Simulation summary

[PW91] CO2 (carbon dioxide) [Fm-3m]: density of states within about 0.2 eV of the Fermi level = 0.734 states/eV per atom, mean Fermi velocity = 3.755 10⁵ m/s, energy relative to the P41212 structure = 2971 meV/atom
[GW (G0W0@PBE)] rock-salt strontium selenide, +2.4% [001] uniaxial strain: calculated band gap = 3.50 eV [lab value: unstrained SrSe (NaCl type, Fm-3m): band gap 3.81 eV (single crystal, 2 K, indirect, X conduction band to Gamma valence band)]
[MACE-MPA-0 (machine-learned potential)] Ti2Nb3N5 [P-6m2], +1.6% biaxial strain in the (0001) plane, other dimensions held: energy relative to the unstrained cell = 12.97 meV/atom, mean in-plane stress, positive in tension = 11.90 GPa
[PBE+D3(BJ)] ordered Hf0.5Ti0.5S2 [P2/m]: volume = 19.8 Å³ per atom
[DFT-PBE] ordered Sn0.125Si0.875C [Cm], -4.5% [001] uniaxial strain: hole mass (harmonic mean over directions) = 1.047 m_e, energy relative to the unstrained cell = 29.84 meV/atom, uniaxial stress, positive in tension = -18.97 GPa
[DFT-PBEsol] Ti [Im-3m] (remark: doubtful: the cell is unstable against strain in DFT): elastic constant C11 = 100.4 GPa, elastic constant C12 = 118.7 GPa, elastic constant C44 = 39.26 GPa
[DFT (LDA)] Mg3S2Se [P-3m1], (11-20)-plane biaxial strain: -1%: static permittivity = 14.3
[r²SCANh] α-NaVO3 [C2/c], -2% biaxial strain in the (001) plane: calculated band gap = 4.38 eV [lab value: unstrained NaVO3 (C2/c): band gap 3.1 eV (powder, 295 K, diffuse reflectance)]